First-principles data

K4Nb6O17 in Pna21 by r2SCAN+rVV10 -> formation energy -2.83 eV per atom
CsYTe3O8 in R-3 by optB86b-vdW -> calculated least direct gap 3.38 eV
Rb₂ZrF₆ in P3̄m1 by BEEF-vdW -> lattice constant a 6.321 Å, lattice constant c 5.004 Å [experiment: a = 6.16, c = 4.82 Å (diffraction)]
magnesite (MgCO₃) by LAK -> volume 9.3 Å³ per atom [experiment: volume 9.31 Å³/atom (297 K, diffraction)]